Calculated properties

With r2SCAN+D3(BJ), we obtain for InLiK$_4$F$_8$ (#12) a calculated direct band gap of 4.846 eV.

With HSE06@PBE, we obtain for K2TaAsO6 (Fm-3m) a calculated direct band gap of 3.485 eV.

Calculations on HgNaAs$_3$O$_6$ (#146) with HSE06@PBE yield a calculated direct band gap of 3.062 eV.

With PBE, we obtain for MgZnAl4S8 (F-43m) (on the lattice of MgZnAl4Se8) a calculated direct band gap of 1.736 eV.

Calculations on GeSi2N4 (Pm) with PBE yield a calculated direct band gap of 3.639 eV.

Calculations on ZnMgO$_2$ (#46) (+1.5% axial strain in the [010] direction) with vdW-DF-C09 yield a calculated direct band gap of 1.805 eV. When ZnMgO2 (alloy, P63mc) is measured, the band gap is 4.5 eV (film).

Calculations on a 2D sheet of Sn$_3$CdO$_4$ (uniaxial ΔL/L$_0$ = -1% along the in-plane direction orthogonal to a shortest lattice vector) with HSE06@PBE yield a calculated direct band gap of 2.571 eV.

Calculations on Lu4AlNbO10 (Cc) (+4.5% biaxial strain in the (001) plane) with r2SCAN+D3(BJ) yield a calculated direct band gap of 4.155 eV.